Calculated properties

Compound, Space group, measured, Method, Longitudinal sound speed c_l [km/s], v_T [km/s], T_D [K]
chalcopyrite CdSiP₂, -, Debye temperature = 282 K (chalcopyrite), BEEF-vdW, 5.71, 3.18, 374
C40 VSi2, P6422, "longitudinal speed of sound = 8.76 km/s (by ultrasonic measurement), transverse speed of sound = 5.535 km/s (ultrasonic), Debye temperature = 560 K (calorimetric)", rev-vdW-DF2, 8.93, 5.64, 791
LaTe3, Cmcm, "Debye temperature = 180.4 K (single crystal, calorimetric, relaxation calorimetry)", BEEF-vdW, 2.80, 1.60, 149
FeGa₃, #136, "Debye temperature = 382 K (single crystal, calorimetric, T^3 term of heat capacity below 3 K)", DFT (PBEsol), 5.51, 3.21, 424